Calculated properties

[r2SCAN meta-GGA] ordered ZnS0.5Se0.5 in P3m1, no. 156, biaxially strained by +1.6% in the (0001) plane: volume per atom = 22 Å³/atom
[DFT-LDA] α-BeCl2 in Ibam, +2% biaxial strain in the (100) plane: volume per atom = 20 Å³/atom [measured: unstrained BeCl2 (Ibam): volume 22.58 Å³/atom (diffraction)]
[DFT-LDA] aluminum nitride in P63/mmc, no. 194: volume per atom = 15 Å³/atom [measured: AlN (P63mc): volume 10.43 Å³/atom (diffraction)]
[DFT-LDA] Mg2Cd2ZnHgTe6 in P1, no. 1, C2 ordering, 75% unlike pairs: volume per atom = 32 Å³/atom
[PET-OMat-S (machine-learned potential)] cubic BaTiO3 in Pm-3m, -1.2% uniaxial strain along [110]: volume per atom = 13 Å³/atom [measured: unstrained BaTiO3 (Pm-3m): volume 13.61 Å³/atom (diffraction)]
[DFT (PBE)] cubic Laves phase Au2Pb: volume per atom = 22 Å³/atom [measured: volume 20.75 Å³/atom (diffraction)]
[GFN1-xTB (tight binding)] CSi2 in P-3m1, no. 164, ε_[11-20] = +1.5%, uniaxial: volume per atom = 15 Å³/atom
[MACE-MPA-0 (machine-learned potential)] CaHf2O5 in Cmcm: volume per atom = 15 Å³/atom